Formula  Space group  Case  Method  Remark  Result  lab value
lithium iodide (LiI)  Fm-3m  -  HSE06@PBE  -  calculated bandgap 5.3 eV  band gap 5.9 eV
GaAlSb2  R-3m  -  r2SCAN  -  cell volume per atom 24 Å3/atom  -
AgCd  Pm-3m  -  rev-vdW-DF2  -  mean density of states in a window of roughly ±0.2 eV centred on E_F 0.249 states/eV per atom; mean Fermi speed 15.72 10⁵ m/s  -
cubic lithium sulphide  -  -  PBEsol  -  unit-cell parameter a 5.655 Å; crystal density 1.688 g/cc; nearest-neighbor distance averaged over all atoms 2.449 Å; average distance from S to its 8 nearest neighbors 2.449 Å  a = 5.71 Å (fluorite, X-ray diffraction), density 1.66 g/cm³ (given as specific gravity)
zinc-blende BP  F-43m  -  HSE06@PBE  -  calculated direct band gap 4.328 eV  BP (F-43m): smallest direct gap 4.25 eV (film, photo- and electroreflectance)
TaZrC2  I41/amd  -  PBEsol  -  ΔH_f -0.8 eV per atom  -
Hg2ZnTe3  I-4m2  -  PET-OMAD-S (machine-learned potential)  -  B_0 43 GPa  -
Na2Zn  I4/mcm  -  r2SCAN  without LO-TO splitting  highest-frequency Γ mode without LO–TO splitting 229 cm^-1  -
moissanite-6H (silicon carbide)  -  +0.8% biaxial strain in the (11-20) plane  MEAM (force field)  -  total energy per atom referenced to zero strain 1.971 meV per atom; average in-plane normal stress (+ tensile, − compressive) 3.775 GPa  -
stishovite (silicon dioxide)  -  +1% uniaxial strain along [110]  GW (G0W0 from PBE)  -  calculated direct band gap 8.134 eV  unstrained SiO2 (P42/mnm): optical gap 8.75 eV (single crystal, 290 K, optical absorption threshold)
TiRu2Al  P4/mmm  -  PBEsol  -  ΔH_f -0.7 eV per atom  -
AlB2-type hafnium diboride  -  -  r2SCAN  -  cell volume per atom 10 Å3/atom  volume 9.90 Å³/atom (diffraction)
magnesium cyanamide (MgCN2)  R-3m  -  BLYP  -  calculated bandgap 3.8 eV  -
NbIr2Al  P4/mmm  -  PBEsol  -  B_0 269 GPa  -
fcc copper  -  -2.25% biaxial strain in the (001) plane  PBEsol  -  mean density of states in a window of roughly ±0.2 eV centred on E_F 0.296 states/eV per atom; mean Fermi speed 10.92 10⁵ m/s; isotropically averaged Drude plasma energy 9.156 eV; Drude plasma frequency for light polarized in the basal plane 9.137 eV; ħω_p,c 9.192 eV; ⟨ρλ⟩ (orientational average) 6.430 10⁻¹⁶ Ω m²  unstrained Cu (Fm-3m): plasma energy 8.88 eV (Drude fit to measured dielectric function), plasma energy 8.7 eV (Drude fit with constant interband permittivity), plasma energy 8.9 eV
Li3Sb  Fm-3m  +0.8% uniaxial strain along [110]  PBE  -  average electron effective mass 0.37 mₑ  -
fluorite-type PtSn2  -  -  LDA  -  mean density of states in a window of roughly ±0.2 eV centred on E_F 0.352 states/eV per atom; mean Fermi speed 8.823 10⁵ m/s  -
lithium carbodiimide (Li2CN2)  I4/mmm  +3.6% shear strain between [100] and [001]  GW (G0W0 from PBE)  doubtful: the step to a band edge, which was taken from another method's bands, may not hold here  calculated bandgap 5.9 eV  -
AuCu3-type ScIn3  Pm-3m  on the lattice of YIn3  PBEsol  -  resistivity ρ at 300 K 19 micro-ohm cm  -
rock salt barium sulphide  Fm-3m  +0.75% biaxial strain in the (111) plane  r2SCAN  -  m_h* (harmonic average over directions) 0.628 mₑ; total energy per atom referenced to zero strain 0.747 meV per atom; average in-plane normal stress (+ tensile, − compressive) 0.543 GPa  -
chalcopyrite CuGaTe2  I-42d  -  PBEsol  -  average electron effective mass 0.04 mₑ  -
cadmium(II) sulfide (CdS)  P63/mmc  -  PET-OMat-S (machine-learned potential)  -  cell volume per atom 21 Å3/atom  CdS (F-43m): volume 24.81 Å³/atom (diffraction)
Ga3BAs4  P-43m  -  PBEsol  -  Voigt–Reuss–Hill shear modulus 52.49 GPa; polycrystalline Young's modulus (Hill) 129.6 GPa; largest normal-mode wavenumber at the simulation cell's Brillouin-zone center 525.5 cm^-1; E_mix (ref. GaAs and BAs, both F-43m) 108.7 meV per atom; Poisson's ratio (Voigt–Reuss–Hill average) 0.235; H_V (empirical estimate) 7.925 GPa  -
WRu2Al  Fm-3m  -  AM05  -  softest optical mode frequency at q = 0 (negative if unstable) 152.0 cm^-1  -